AM05 run on AlB2-type CrB2 finished: bulk modulus = 280 GPa; vs experiment: bulk modulus = 230 GPa (powder, high-pressure X-ray diffraction)
OFR2 run on antifluorite PbMg2 finished: bulk modulus = 41 GPa; vs experiment: bulk modulus = 38.6 GPa
r²SCAN run on Au (Fm-3m) finished: bulk modulus = 153 GPa; vs experiment: bulk modulus = 180 GPa (fcc)
r2SCAN+D3 run on SnCaO3 (Pnma, No. 62) finished: bulk modulus = 170 GPa; vs experiment: bulk modulus = 167.2 GPa (powder, ultrasonic interferometry)
PBEsol, Reuss's bound at 300 K, on the crystal relaxed again in that run on B4C (Cm, No. 8) finished: bulk modulus = 235 GPa; vs experiment: B4C (rhombohedral boron carbide, R-3m): bulk modulus = 233.3 GPa (ceramic, 300 K, resonant ultrasound spectroscopy)
r2SCAN+D4, Reuss's bound, as under hydrostatic pressure run on bertrandite (Be4Si2O9H2) finished: bulk modulus = 73 GPa; vs experiment: bulk modulus = 70 GPa (bertrandite, single crystal, isothermal, static compression)
revPBE, Reuss's bound, as under hydrostatic pressure run on monazite LaPO4 finished: bulk modulus = 85 GPa; vs experiment: bulk modulus = 99 GPa (monazite)
revPBE run on scheelite-type HfGeO4 finished: bulk modulus = 198 GPa; vs experiment: bulk modulus = 242 GPa
r2SCANh run on chalcopyrite SnZnAs2 finished: bulk modulus = 64 GPa
optB88-vdW run on Mo2BC (Cmcm) finished: bulk modulus = 313 GPa
PET-OMat, Reuss's bound at 300 K, on a structure that the potential relaxed and DFT didn't run on cubic NaClO3 finished: bulk modulus = 17 GPa; vs experiment: bulk modulus = 25.6 GPa (single crystal, 298 K, from single-crystal elastic constants)
PET-OMat, Reuss's bound at 300 K, on a structure that the potential relaxed and DFT didn't run on benitoite-type TiBaSi3O9 finished: bulk modulus = 103 GPa; vs experiment: bulk modulus = 117.9 GPa (benitoite, low-pressure hexagonal, single crystal, single-crystal X-ray diffraction compression)